With PET-OMat-S (machine-learned potential), we obtain for an As dopant on a Sb site (As_Sb) in La2Au4Ga3Sb (P-4m2, No. 115) (1 of 4 replaced) a substitution energy of -0.1 eV.
Calculations on Pd substituting for Sb (site 2 of 2) in GeSb2Te4 (R3m) (1 in 8) with r2SCAN+rVV10 yield a lattice constant a of 4.177 Å, a lattice constant c of 42.27 Å, a mean distance from the doped site to its 6 nearest neighbours of 2.840 Å and a change in volume per atom of -3.510 %.
With DFT (PBEsol), we obtain for Se substituting for As in Al3BP3As (Pmm2) (1 in 4) a substitution energy of -0.1 eV.
Calculations on a (100) slab of MgIrZn2 (I-4m2, No. 119) (5.6 Å thick film) with TM (remark: doubtful) yield a density of states within about 0.2 eV of the Fermi level of 0.414 states/eV per atom.
With DFT (PBEsol), we obtain for Pt3Ag2 (P-3m1) a formation energy of 0.0 eV per atom.
With DFT (r2SCAN), we obtain for a (10-10) slab of Mg2Ga (R32, No. 155) (6.2 Å thick film) a surface energy of 0.7 J/m².
Calculations on a Ge dopant on a Si site (Ge_Si) in Cu7Si (Fm-3m, No. 225) (1 of 4 replaced) with DFT (r2SCAN) yield a substitution energy of 0.4 eV.
With hybrid DFT (HSE06), we obtain for a Cu dopant on a Zn site (Cu_Zn) in Nb2MoZn (P4/mmm, No. 123) (25% Cu substitution) a density of states within about 0.4 eV of the Fermi level of 0.432 states/eV per atom.
Calculations on neutral antisite Ca on the Bi sublattice (Ca_Bi) (site 1 of 2) in Ca3BiO6 (R-3, No. 148) (40-atom supercell, elemental reference states) with vdW-DF3-opt2 (remark: doubtful: it includes the strain energy of another functional's geometry) yield a formation energy of 1.6 eV.
With MACE-MPA-0+D3(BJ) (machine-learned potential), we obtain for a C dopant on an As site (C_As) in Ga3Al3As2Sb4 (Pmm2, No. 25) (1 of 8 replaced) a substitution energy of 2.1 eV.
Calculations on the (001) surface of BaPdGa (P213) (10.2 Å film) with r2SCAN+SOC yield a density of states within about 0.2 eV of the Fermi level of 0.495 states/eV per atom.
Calculations on a neutral Se vacancy in Pd8Zn2Se (P4/mmm) (44-atom cell, from the pure elements) with BEEF-vdW (remark: doubtful: it includes the strain energy of another functional's geometry) yield a formation energy of 1.6 eV.
With DFT (r2SCAN), we obtain for a B dopant on a C site (B_C) (site 3 of 3) in Hf4NbC5 (R-3m, No. 166) (1 of 20 replaced) a substitution energy of 0.6 eV.
Calculations on Pb4Hf2Ti2SeO11 (P1, No. 1) (large pair separation) with SCAN+rVV10 (remark: doubtful: it includes the strain energy of another functional's geometry) yield an interaction energy of the pair (negative for attraction) of 0.557 eV.
With DFT (PBEsol), we obtain for a (111) slab of body-centered cubic V (7.7 Å thick film) a work function of 3.8 eV. In experiments on V (Im-3m), the work function is 4.3 eV.
Calculations on a (110) slab of ScPtAgZn (F-43m, No. 216) (4.5 Å thick film) with DFT (LDA) yield a density of states within about 0.2 eV of the Fermi level of 0.601 states/eV per atom.
Calculations on a neutral vacancy on the Te sublattice (V_Te) (site 3 of 3) in MgZn5S3Te3 (P3m1, No. 156) (36-atom supercell, elemental reference states) with vdW-DF-cx (remark: doubtful: it includes the strain energy of another functional's geometry) yield a formation energy of 1.9 eV.
With hybrid DFT (HSE06), we obtain for A15 Mo3Pt a formation energy of -0.1 eV per atom.
Calculations on a freestanding sheet of TaTe3 (P2_1/m, No. 11) (thickness of 2 layers) with TASK yield a calculated band gap of 0.0 eV.
Calculations on Hf6PtSe2 (P-62m, No. 189) with DFT (PBEsol) yield a formation energy of -0.7 eV per atom.
With mBEEF, we obtain for an In dopant on an Ag site (In_Ag) (6-fold site) in Ca3Ag8 (Im-3m, No. 229) (1 of 32 replaced) a substitution energy of -0.3 eV.
Calculations on the (001) surface of YAu4 (C2/m) (9.4 Å film) with PET-OMAD-S (machine-learned potential) yield a surface energy of 1.2 J/m².
Calculations on a (010) slab of Fe2PtNi4 (Cm, No. 8) (5.1 Å thick film) with DFT (PBEsol) yield a surface energy of 2.6 J/m².
Calculations on the neutral H interstitial (H_i) in Pb4Cd2S3Se3 (C2/m, No. 12) (simulation box of 36 atoms) with DFT (r2SCAN) yield a calculated widest gap near the Fermi level of 0.260 eV and a calculated gap between filled and empty levels of 0.000 eV.